Calculated properties

According to DFT (LDA), tetrataenite (FeNi) (uniaxial [110] strain of -3%, laterally clamped) has a net magnetic moment μ of 1.43 μB per atom. As measured, unstrained Fe0.5Ni0.5 (alloy, Fm-3m) has a saturation moment per atom of 1.65 μB (magnetisation). According to revPBE, FeCoB [Pbcm] (under uniaxial strain of +1.5% in the [001] direction) has a net magnetic moment μ of 1.05 μB per atom. According to PBE+U, SnBiVO5 [P-1] has a net magnetic moment μ of 0.00 μB per atom. According to DFT (LDA), Ba2VRuO6 [P4/mmm] (under +1.2% shear between [100] and [001]) (remark: doubtful) has a net magnetic moment μ of 0.09 μB per atom. According to vdW-DF, Co3TlN [Pm-3m] (spins alternating (111) planes) has a net magnetic moment μ of 0.00 μB per atom. At the DFT-PBE level, HfCo3B4 [P63/m] shows a net magnetic moment μ of 0.00 μB per atom. According to r2SCAN+rVV10, CsCl-type platinum manganese (remark: not the ground state) has a net magnetic moment μ of 2.34 μB per atom. According to SCAN, MnFePtCo5 [Pmmm] (under uniaxial strain of +1% in the [010] direction) has a net magnetic moment μ of 2.01 μB per atom. At the r2SCAN+rVV10 level, CrTiCN [Cm] (+0.75% (001) biaxial strain) shows a net magnetic moment μ of 0.00 μB per atom. At the optB88-vdW level, VCl2 (vanadous chloride) [C2/m] shows a net magnetic moment μ of 0.00 μB per atom. According to DFT-PBE, Hf5MnBi2 [I4/mcm] has a net magnetic moment μ of 0.00 μB per atom. According to LDA+U, CrTaO4 [I41md] (+3% biaxial strain in the (001) plane) has a net magnetic moment μ of 0.50 μB per atom. According to DFT-PBE, La2Fe2Zn3Pb [Cmcm] has a net magnetic moment μ of 0.48 μB per atom. According to DFT-r2SCAN, FeCo2Ni [P3m1] (lattice parameters set to IrCo2Ni values) has a net magnetic moment μ of 1.79 μB per atom. According to DFT-PBE, CoAg2Al [R-3m] has a net magnetic moment μ of 0.44 μB per atom. According to PBE+D3(BJ), NbMo2ReS8 [P-6m2] (-0.75% (0001) biaxial strain) has a net magnetic moment μ of 0.03 μB per atom.